{"compound": "monoclinic YLuSi2O7", "space_group": "C2", "system": "pressure: 1.5 GPa", "method": "DFT-HSE06", "calculated band gap [eV]": 6.64}
{"compound": "niggliite (PtSn)", "system": "-1% uniaxial deformation along [11-20]", "method": "DFT-PBEsol", "volume [Å³/atom]": 20.0, "measured": "unstrained PtSn (P63/mmc): volume 19.91 Å³/atom (diffraction)"}
{"compound": "ordered GeS0.5Se0.5", "system": "isolated sheet, uniaxial strain ε_xx = +2%, x ∥ shortest lattice vector", "method": "DFT-PBEsol", "energy relative to the unstrained cell [meV/atom]": 1.715, "uniaxial stress, positive in tension [N/m]": 0.767}
{"compound": "orthorhombic Gd3Au2HgGa8", "space_group": "Immm", "method": "PBE+U", "net magnetic moment [μB/atom]": 1.56}
{"compound": "trigonal Hf2P2S", "space_group": "P-3m1", "method": "DFT-PBE", "density [g/cm³]": 7.793, "mean distance to the nearest neighbour [Å]": 2.598, "lattice constant a [Å]": 3.913, "lattice constant c [Å]": 7.246, "mean distance from the P site to its 4 nearest neighbours [Å]": 2.570}
{"compound": "tetragonal HfSnSi2O8", "space_group": "I-4m2", "system": "constrained to the HfGeSi2O8 lattice", "method": "DFT-PBE", "mean distance to the nearest neighbour [Å]": 1.696, "mean distance from the Sn site to its 8 nearest neighbours [Å]": 2.173}
{"compound": "trigonal CsVMo2O8", "space_group": "P-3m1", "method": "DFT-PBEsol", "lattice constant a [Å]": 5.670, "lattice constant c [Å]": 7.937, "density [g/cm³]": 3.785, "mean distance to the nearest neighbour [Å]": 1.903, "shortest distance from Cs to its first shell of neighbours [Å]": 3.248, "longest distance from Cs to its first shell of neighbours [Å]": 3.319, "measured": "a = 5.662, c = 7.976 Å (diffraction)"}
{"compound": "ZnSiO3", "space_group": "Ibam", "system": "+1% biaxial strain in the (100) plane", "method": "PBE0@PBE", "calculated smallest direct gap [eV]": 6.318}